Au4C2N3F3 in P-62m, No. 189 by DFT (LDA) => formation energy 0.38 eV/atom
Mg2Cd2STe3 in Pmm2 by DFT-r2SCAN => formation energy -0.89 eV/atom
AlInN2 (aluminum indium nitride) in P-4m2, No. 115 by revPBE => formation energy -0.57 eV/atom
MnRuCo2Pt2Ni2 in P4/mmm, No. 123 by DFT-PBEsol (remark: doubtful: it includes the strain energy of another functional's geometry) => formation energy 0.01 eV/atom
BaSnHf2O6 (barium tin hafnium oxide) in P4/mmm, No. 123 by LAK => formation energy -3.23 eV/atom
indium arsenate in P3_121, No. 152 by DFT-r2SCAN (remark: doubtful: it includes the strain energy of another functional's geometry) => formation energy -1.52 eV/atom [lab value: InAsO4 (phase not stated): formation enthalpy -233.8 kcal/mol (298 K)]
intermetallic Sc3Al in P6_3/mmc, No. 194 by PET-OMAD-S (machine-learned potential) => formation energy -0.28 eV/atom
LaYGa2O6 in Fm-3m by DFT-PBEsol => formation energy -2.66 eV/atom
Sn4C3Ge in P-4m2, No. 115 by DFT-PBEsol => formation energy 0.73 eV/atom
intermetallic La7Fe4Ni12 in I-42m, No. 121 by DFT-PBE => formation energy -0.22 eV/atom
tantalum pentoxide in Cmmm, No. 65, optimized from a Cmmm geometry by DFT-PBEsol => formation energy -2.90 eV/atom [lab value: Ta2O5 (phase not stated): formation enthalpy -489 kcal/mol (298 K)]
ScLuO3 (scandium lutetium oxide) in R-3c, No. 167 by DFT-r2SCAN => formation energy -3.60 eV/atom
CuGaBr4 (copper gallium bromide) in C2/m, No. 12 by SCAN (remark: doubtful: it includes the strain energy of another functional's geometry) => formation energy -0.74 eV/atom
Ta8C5 (tantalum carbide) in R-3m, No. 166 by SevenNet-l3i5 (machine-learned potential) => formation energy -0.60 eV/atom
intermetallic Pt2Bi3 in P6_3/mmc, No. 194 by PET-OMat-S (machine-learned potential) => formation energy -0.23 eV/atom
intermetallic PtHg4 in Im-3m, No. 229 by DFT-r2SCAN => formation energy -0.13 eV/atom [lab value: formation enthalpy -82 kJ/mol (quoted)]
Ba2InSbSe5 in Cmc2_1, No. 36 by DFT (LDA) (remark: doubtful: it includes the strain energy of another functional's geometry) => formation energy -1.19 eV/atom
InGaSeTe in P-6m2, No. 187 by PBE+D3(BJ) => formation energy -0.40 eV/atom
Cs3B2V3O12 in P-62m, No. 189 by PBE+U => formation energy -2.28 eV/atom
KSnAsCl2 in P-6m2, No. 187 by DFT (LDA) (remark: doubtful: it includes the strain energy of another functional's geometry) => formation energy -0.88 eV/atom
CrTiMoN3 (chromium titanium molybdenum nitride) in P3m1, No. 156 by DFT-r2SCAN (remark: doubtful: it includes the strain energy of another functional's geometry) => formation energy -1.01 eV/atom
intermetallic SmMn4Sn6 in C2, No. 5 by DFT-PBE => formation energy -0.09 eV/atom
potassium niobate in R-3, No. 148 by DFT-PBEsol => formation energy -2.58 eV/atom [lab value: KNbO3 (orthorhombic perovskite, Amm2): formation enthalpy -1336 kJ/mol (powder, 298 K, oxide melt solution calorimetry with thermochemical cycle)]
NbMoSe3Te in P3m1, No. 156 by PBE+rVV10L (remark: doubtful: it includes the strain energy of another functional's geometry) => formation energy -0.65 eV/atom
Eu2YCo13C2 (europium yttrium cobalt carbide) in P6/mmm, No. 191 by PBE+U => formation energy 0.00 eV/atom
ZnVAsO6 in Cm, No. 8 by vdW-DF => formation energy -1.71 eV/atom
Zr4TiN5 (zirconium titanium nitride) in R-3m, No. 166 by SCAN (remark: doubtful: it includes the strain energy of another functional's geometry) => formation energy -1.96 eV/atom
intermetallic DyV2Fe10 in Immm, No. 71 by DFT-PBE => formation energy -0.07 eV/atom
TlGaSb2 in P4/mmm by DFT-PBEsol => formation energy 0.08 eV/atom
AuGaZr2O6 in Pmm2 by DFT-PBEsol => formation energy -2.21 eV/atom
Si3As4 in P31c, No. 159 by PBEsol+D3 (remark: doubtful: it includes the strain energy of another functional's geometry) => formation energy 0.12 eV/atom
intermetallic W2Ni in I4/mmm, No. 139 by PET-OMat-S (machine-learned potential) => formation energy 0.27 eV/atom